Calculations on a sheet of Sn2Se3Te (Pm) (1 layer) with HSE06+D3 (remark: doubtful) yield an E<sub>vac</sub> − E<sub>VBM</sub> of 5.98 eV.
Calculations on the (110) surface of Tl2S2Te (Cmc21) (17.8 Å film) with DFT (PBEsol) yield an E<sub>vac</sub> − E<sub>VBM</sub> of 4.49 eV.
Calculations on Bi<sub>2</sub>RbBr<sub>7</sub>(100) (P-1) (14.7 Å film) with HISS yield an E<sub>vac</sub> − E<sub>VBM</sub> of 7.50 eV.
With r2SCAN+D3(BJ), we obtain for a sheet of IrSF (P3m1) (2 layers) (remark: doubtful) an E<sub>vac</sub> − E<sub>VBM</sub> of 5.16 eV.
With DFT-LDA, we obtain for a freestanding sheet of ordered InSe<sub>0.75</sub>S<sub>0.25</sub> (Pm) (2 layers) (remark: doubtful) an E<sub>vac</sub> − E<sub>VBM</sub> of 5.93 eV.
Calculations on the (100) surface of Na2UO4 (Pbam) (8.5 Å film) with HISS+SOC yield an E<sub>vac</sub> − E<sub>VBM</sub> of 7.24 eV.
With r2SCAN meta-GGA, we obtain for CoLaN<sub>3</sub>(010) (C2/m) (4.0 Å film) an E<sub>vac</sub> − E<sub>VBM</sub> of 3.11 eV.
Calculations on a freestanding sheet of ZrS<sub>2</sub>Br<sub>2</sub> (P-1) (4 layers) with HSE06+D3(BJ) (remark: doubtful: the cell may not be fully relaxed) yield an E<sub>vac</sub> − E<sub>VBM</sub> of 6.66 eV.
With HSE06@PBE, we obtain for ordered ZnS<sub>0.5</sub>Te<sub>0.5</sub>(11-20) (R3m) (4.0 Å film) an E<sub>vac</sub> − E<sub>VBM</sub> of 6.40 eV.
Calculations on a sheet of RhBr3 with r2SCAN meta-GGA yield an E<sub>vac</sub> − E<sub>VBM</sub> of 6.45 eV.
Calculations on the (11-20) surface of InAl2NAs2 (P3m1) (9.6 Å film) with N12-SX yield an E<sub>vac</sub> − E<sub>VBM</sub> of 5.46 eV.
With BEEF-vdW, we obtain for the (11-20) surface of MgHfAs2 (R3m) (7.6 Å film) an E<sub>vac</sub> − E<sub>VBM</sub> of 4.47 eV.
Calculations on a freestanding sheet of germanium monoxide (GeO) (Imm2) (4 layers) with rVV10 yield an E<sub>vac</sub> − E<sub>VBM</sub> of 5.51 eV.
With HISS, we obtain for VCrTlI<sub>6</sub>(11-20) (P312) (3.5 Å film) (remark: doubtful: a label or description may not fit the structure that was computed) an E<sub>vac</sub> − E<sub>VBM</sub> of 6.94 eV.
With HISS, we obtain for a freestanding sheet of GdSI an E<sub>vac</sub> − E<sub>VBM</sub> of 7.59 eV.
Experimentally, CsPbBr3 (Pnma) has an ionisation energy of 5.8 eV (film). Calculations on a (100)-oriented surface of cesium lead bromide (CsPbBr<sub>3</sub>) (Cmcm) (6.7 Å film) with r2SCAN meta-GGA yield an E<sub>vac</sub> − E<sub>VBM</sub> of 4.68 eV.